First-principles data

SrHfSi2O7 in Cmcm
functional: TASK
remark: doubtful
hole mass (harmonic mean over directions): 4.395 m_e

Cd2ZnSeTe2 in I-4m2
functional: TASK
hole mass (harmonic mean over directions): 0.296 m_e

Na2ThAs2 (sodium thorium arsenide) in P-3m1
functional: hybrid DFT (HSE06)
lowest optical phonon at the zone centre (negative if imaginary): 101.0 cm⁻¹

h-BN in P63/mmc, +1% uniaxial strain along [11-20], other dimensions held
functional: r2SCAN+rVV10
lowest optical phonon at the zone centre (negative if imaginary): 53.89 cm⁻¹

CaSn2Sb in P4/mmm
functional: hybrid DFT (HSE06)
bulk modulus: 49 GPa

Nb3V3C5N in P4/mmm
functional: MACE-MPA-0 (machine-learned potential)
lowest optical phonon at the zone centre (negative if imaginary): 82.29 cm⁻¹

infinite-layer SrCuO2 in P4/mmm, +3.6% uniaxial strain along [110], other dimensions held
functional: MACE-MPA-0 (machine-learned potential)
energy relative to the unstrained cell: 13.96 meV/atom
uniaxial stress, positive in tension: 8.861 GPa

HfZr2C3 (hafnium zirconium carbide) in P3m1, -0.8% biaxial strain in the (0001) plane
functional: hybrid DFT (HSE06)
remark: without LO-TO splitting
highest zone-center phonon frequency: 695 cm⁻¹

NbWTiC3 (niobium tungsten titanium carbide) in Cm
functional: WC
remark: doubtful: it includes the strain energy of another functional's geometry
formation energy: -0.20 eV per atom

La2Al2S in R-3m, on the lattice of La2Al2Se
functional: DFT (r2SCAN)
mean distance to the nearest neighbour: 2.864 Å
mean distance from the S site to its 6 nearest neighbours: 3.071 Å

TaSnSe2 (tantalum tin selenide) in P-6m2, -0.75% uniaxial strain along [1-100]
functional: MACE-MPA-0 (machine-learned potential)
remark: without LO-TO splitting
highest zone-center phonon frequency: 253 cm⁻¹

GeAsSe in Pnna, +3% biaxial strain in the (001) plane, other dimensions held
functional: PET-MAD-S 1.6+D3(BJ) (machine-learned potential)
remark: without LO-TO splitting
highest zone-center phonon frequency: 301 cm⁻¹

intermetallic LaNiGa in C2/m
functional: DFT (r2SCAN)
density of states within about 0.2 eV of the Fermi level: 0.682 states/eV per atom
Drude plasma energy (mean over directions): 4.064 eV
resistivity times mean free path, ρλ (mean over directions): 13.68 10⁻¹⁶ Ω m²

NiMgGe (nickel magnesium germanide) in P4/nmm
functional: r2SCAN+rVV10
remark: doubtful: it includes the strain energy of another functional's geometry
formation energy: -0.35 eV per atom

intermetallic SrCaLi in P4/nmm
functional: DFT (r2SCAN)
density: 1.794 g/cm³
mean distance to the nearest neighbour: 3.559 Å
lattice constant a: 5.153 Å
lattice constant c: 9.386 Å
mean distance from the Li site to its 9 nearest neighbours: 3.638 Å

BaMgSe2O6 in R-3
functional: hybrid DFT (HSE06)
density: 4.590 g/cm³
mean distance to the nearest neighbour: 1.854 Å
lattice constant a: 5.446 Å
lattice constant c: 17.56 Å
mean distance from the Mg site to its 6 nearest neighbours: 2.120 Å

ordered Sn0.5Si0.5O2 in Cmmm, -1% uniaxial strain along [001]
functional: rigid-ion Morse (force field)
energy relative to the unstrained cell: 0.982 meV/atom
uniaxial stress, positive in tension: -3.149 GPa

Li2GeMoN4 in I-4
functional: DD-RSH-CAM
theoretical smallest direct gap: 3.566 eV

TiSi3C4 in P3m1
functional: PBEsol on HSE06 bands + SOC
electron mobility at 300 K (mean over directions): 131.1 cm²/(V s)
electron mobility at 300 K (in the basal plane): 196.4 cm²/(V s)
electron mobility at 300 K (along c): 0.528 cm²/(V s)
hole mobility at 300 K (mean over directions): 79.81 cm²/(V s)
hole mobility at 300 K (in the basal plane): 110.6 cm²/(V s)
hole mobility at 300 K (along c): 18.22 cm²/(V s)

zinc-blende InP in F-43m, +2% biaxial strain in the (110) plane
functional: DFT (r2SCAN)
remark: without LO-TO splitting
highest zone-center phonon frequency: 288 cm⁻¹
experimental value: unstrained InP (zincblende, F-43m): highest zone-centre phonon 308.2 cm⁻¹ (4.2 K, quoted from earlier work)

ordered Mg0.75Hg0.25Se0.5Te0.5 in P3m1, on the lattice of Cd3HgSe2Te2
functional: MS2
theoretical band gap: 0.80 eV

ordered In0.4Al0.6N in R3m, +2% biaxial strain in the (0001) plane
functional: DFT (PBEsol)
energy relative to the unstrained cell: 10.56 meV/atom
mean in-plane stress, positive in tension: 6.625 GPa

intermetallic Co4Ni5PtCu2 in I4/mmm
functional: DFT (r2SCAN)
density of states within about 0.4 eV of the Fermi level: 0.795 states/eV per atom
spin polarisation near the Fermi level: -64.50 %
highest zone-centre vibration of the computed cell: 282.6 cm⁻¹
largest spin moment on one atom: 2.031 μB
energy of mixing from Co2Pt3Cu and Co2Ni3Cu in the P4/mmm structure: 1.062 meV/atom

ferroelectric LiTaO3 in R3c, -3% uniaxial strain along [0001]
functional: mBJ
theoretical band gap: 5.19 eV
experimental value: unstrained LiTaO3 (R3c): band gap 4.53 eV (powder, diffuse reflectance)